[r2SCAN] tetragonal dimanganese boride (I4/mcm): largest atomic moment = 2.62 μB, magnetisation = 0.03 T, size of the spin polarisation at Fermi level = 39 %, lead of parallel spins over the best other order = -277 meV per magnetic atom
[r2SCAN] CMn2V (Pnma): largest atomic moment = 2.09 μB, magnetisation = 0.00 T, size of the spin polarisation at Fermi level = 0.00 %
[r2SCAN] Fe3Ga5O12 (P2_1): largest atomic moment = 3.76 μB, magnetisation = 0.00 T, lead of parallel spins over the best other order = -166 meV per magnetic atom
[r2SCAN] Gd6O12W (R-3): largest atomic moment = 6.83 μB, magnetisation = 0.00 T, lead of parallel spins over the best other order = -5 meV per magnetic atom
[r2SCAN+rVV10] Se4TeTi2V (P1): largest atomic moment = 2.14 μB, magnetisation = 0.00 T, size of the spin polarisation at Fermi level = 0.00 %, lead of parallel spins over the best other order = -17 meV per magnetic atom
[r2SCAN] Cu2NbO3 (Pc) (remark: the magnetic order is undecided): largest atomic moment = 0.65 μB, magnetisation = 0.05 T, size of the spin polarisation at Fermi level = 57 %, lead of parallel spins over the best other order = 1 meV per magnetic atom
[r2SCAN] CoFeLi4S4 (Pm): largest atomic moment = 3.31 μB, magnetisation = 0.00 T
[r2SCAN+U] BaCs2O7U2 (I4/mmm): largest atomic moment = 0.85 μB, magnetisation = 0.00 T, lead of parallel spins over the best other order = -9 meV per magnetic atom
[r2SCAN] Fe2Rh3Sn3Ti3 (Imm2): largest atomic moment = 2.39 μB, magnetisation = 0.00 T, size of the spin polarisation at Fermi level = 0.00 %, lead of parallel spins over the best other order = -128 meV per magnetic atom
[r2SCAN+U] CuF2MnO4Te (Pna2_1): largest atomic moment = 4.09 μB, magnetisation = 0.44 T, lead of parallel spins over the best other order = -33.5 meV per magnetic atom
[r2SCAN] Mn2GaPo (I4/mmm): largest atomic moment = 3.93 μB, magnetisation = 0.00 T, size of the spin polarisation at Fermi level = 0.00 %, lead of parallel spins over the best other order = -140 meV per magnetic atom
[r2SCAN] Fe3InO6 (Pc): largest atomic moment = 3.76 μB, magnetisation = 0.00 T, lead of parallel spins over the best other order = -303 meV per magnetic atom
[HSE06+D3] FeNdTe3 (Pnma) (remark: 4f moments left out): largest atomic moment = 3.31 μB, magnetisation = 0.28 T
[HSE06] F30O34Te16 (P1) (remark: the magnetic order is undecided): largest atomic moment = 0.56 μB, magnetisation = 0.02 T
[r2SCAN+U] Mn7O18Si2 (P4_2/mnm): largest atomic moment = 2.52 μB, magnetisation = 0.00 T, lead of parallel spins over the best other order = -30 meV per magnetic atom
[r2SCAN] Mn8Ti5 (Cm): largest atomic moment = 3.38 μB, magnetisation = 0.13 T, size of the spin polarisation at Fermi level = 1 %
[r2SCAN+U] lithium iron(III) pyrophosphate (P1) (remark: the magnetic order is undecided): largest atomic moment = 3.47 μB, magnetisation = 0.37 T, lead of parallel spins over the best other order = -1 meV per magnetic atom [measured: LiFeP2O7 (P21): ordered moment 4.6 μB (for Fe, at 1.5 K)]
[r2SCAN] FeNaO3 (R-3c): largest atomic moment = 2.70 μB, magnetisation = 0.94 T, size of the spin polarisation at Fermi level = 46 %, lead of parallel spins over the best other order = 26 meV per magnetic atom
[r2SCAN+U] O7V2W (Cm): largest atomic moment = 0.73 μB, magnetisation = 0.00 T, lead of parallel spins over the best other order = -12 meV per magnetic atom
[r2SCAN+rVV10] FeP3N6 (P63mc): largest atomic moment = 3.72 μB, magnetisation = 0.00 T, lead of parallel spins over the best other order = -48 meV per magnetic atom
[r2SCAN] Nb2Cr3C4 (R-3m) (remark: the magnetic order is undecided): largest atomic moment = 2.04 μB, magnetisation = 0.26 T, size of the spin polarisation at Fermi level = 2 %, lead of parallel spins over the best other order = -98 meV per magnetic atom
[r2SCAN+U] nickel(III) oxide (C2/m) (remark: the magnetic order is undecided): largest atomic moment = 1.67 μB, magnetisation = 0.00 T, lead of parallel spins over the best other order = -55.5 meV per magnetic atom
[r2SCAN+U] HoCdMnScO6 (Pc) (remark: 4f moments left out): largest atomic moment = 2.60 μB, magnetisation = 0.00 T, lead of parallel spins over the best other order = -3 meV per magnetic atom
[r2SCAN] Ca2PY (P4/nmm): largest atomic moment = 0.05 μB, magnetisation = 0.04 T, size of the spin polarisation at Fermi level = 15 %